crystal, symmetry, case, functional, remark, result, lab value
MgZn2HgTe4, I-4, -, TM, -, calculated band gap 1.10 eV, -
Sr5CaLi4, P4/mmm, -, PET-OMat-S (machine-learned potential), -, volume 40.1 Å³/atom, -
TiZrTaSe6, P3m1, +1.5% biaxial strain in the (0001) plane, r2SCAN+rVV10, -, lattice constant a 3.663 Å; lattice constant c 18.35 Å; density 6.183 g/cm³; mean distance to the nearest neighbour 2.623 Å; shortest distance from Ta to its first shell of neighbours 2.627 Å; longest distance from Ta to its first shell of neighbours 2.628 Å, -
alpha-TeO2, P4_12_12, -, PET-OMat-S (machine-learned potential), -, volume 15.8 Å³/atom, volume = 14.70 Å³/atom (diffraction)
AsCl5, C2/m, at 1.5 GPa, TASK, doubtful, hole mass (harmonic mean over directions) 1.373 m_e, -
BaFeCoO6, P312, at 1.5 GPa, vdW-DF-cx, -, volume 13.0 Å³/atom, -
B-Ta2O5, C2/c, -3% uniaxial strain along [100], MACE-MPA-0 (machine-learned potential), -, volume 12.2 Å³/atom, unstrained Ta2O5 (Pmmm): volume = 12.73 Å³/atom (diffraction)
AgCuBi, I4/mmm, +1.2% uniaxial strain along [100], DFT (LDA), -, volume 19.2 Å³/atom, -
kotulskite (PdTe), -, -, DFT-r2SCAN, -, lattice constant a 4.184 Å; lattice constant c 5.740 Å; density 8.930 g/cm³; mean distance to the nearest neighbour 2.810 Å; shortest distance from Pd to its first shell of neighbours 2.810 Å; longest distance from Pd to its first shell of neighbours 2.870 Å, "a = 4.152, c = 5.671 Å (NiAs-type hexagonal, powder X-ray diffraction), density = 9.18 g/cm³ (kotulskite, nickeline type)"
Rb4HfO4, I-42m, -, DFT-HSE06, -, volume 30.1 Å³/atom, -
wurtzite HgS, P6_3mc, -, PET-OMat-S (machine-learned potential), -, formation energy -0.12 eV/atom, "HgS (P3121): formation enthalpy = -58.16 kJ/mol (298 K, red form)"
Zr2VN3, Immm, "+1% uniaxial strain along [100], other dimensions held", SevenNet-0 (machine-learned potential), -, "energy relative to the unstrained cell 1.434 meV/atom; uniaxial stress, positive in tension 4.036 GPa", -
SnTaMoS6, P3m1, -, PET-OMat-S (machine-learned potential), doubtful: it includes the strain energy of another functional's geometry, formation energy -0.60 eV/atom, -
PdO2F5, P1, at 1 GPa, rev-vdW-DF2, -, density of states within about 0.2 eV of the Fermi level 0.715 states/eV per atom, -
B20 CrGe, P2_13, -, N12, -, net magnetic moment 0.34 μB/atom, -
Sr6CSCl6, P4/mmm, -, r2SCAN0, -, calculated band gap 0.57 eV, -